DFT results

57R-SiC in R3m
functional: optB88-vdW
calculated smallest direct gap: 3.096 eV
observed: SiC (3C, F-43m): smallest direct gap 6.0 eV (298 K)

Bi2 Ge2 Se1 Te4 in Cm, +1% (001) biaxial strain
functional: WC
remark: doubtful: the k-points may have missed a band edge, or a crossing of bands
calculated band gap: 0.21 eV

Ag1 Au1 O1 in P4/mmm, 2.5 GPa
functional: r²SCAN
lowest optical phonon at the zone centre (negative if imaginary): -35.31 cm⁻¹

Ag3 Cl4 Cu1 in R-3m
functional: HSEsol
calculated smallest direct gap: 1.633 eV

C2 Si1 Zr1 in P3m1
functional: PBE
remark: doubtful: it includes the strain energy of another functional's geometry
formation energy: -0.07 eV per atom

Pt1 Te2, sheet, uniaxially strained by +2.25% along a shortest lattice vector, transverse dimensions unchanged
functional: PBE
hole mass (harmonic mean over directions): 0.513 m_e
energy relative to the unstrained cell: 4.309 meV/atom
uniaxial stress, positive in tension: 1.411 N/m

demicheleite-(Br) (BiSBr) in Pnma, -2% biaxial strain in the (010) plane
functional: PBE+D3(BJ)
volume: 26.1 Å³ per atom
observed: unstrained BiSBr (Pnma): volume 26.00 Å³/atom (diffraction)

ordered In0.75Ga0.25P in Pmm2, -1.5% (001) biaxial strain
functional: PBEsol
longest distance from In to its first shell of neighbours: 2.539 Å
strain normal to the (001) plane: 1.569 %

Fe1 Mn4 Ni1 O8 in P1
functional: PBE+U
largest spin moment on one atom: 4.520 μB

Ni in Fm-3m, +1.5% equibiaxial strain in (001), other strain components zero
functional: PBE
net magnetic moment: 0.66 μB per atom
observed: unstrained Ni (Fm-3m): saturation moment per atom 0.6 μB (bulk)

MgCdSSe in Pmm2, +0.5% uniaxial strain along [010]
functional: PBEsol
energy relative to the unstrained cell: 0.074 meV/atom
uniaxial stress, positive in tension: 0.229 GPa

As2 In4 N1 Sb1 in Pm
functional: PET-OMat-S (machine-learned potential)
formation energy: 0.00 eV per atom